In experiments on B2O3 (P3121), the volume is 9.05 Å³/atom (diffraction). Within r2SCAN, B2O3 in Imm2, no. 44 is found to have an atomic volume of 7.4 Å^3/atom.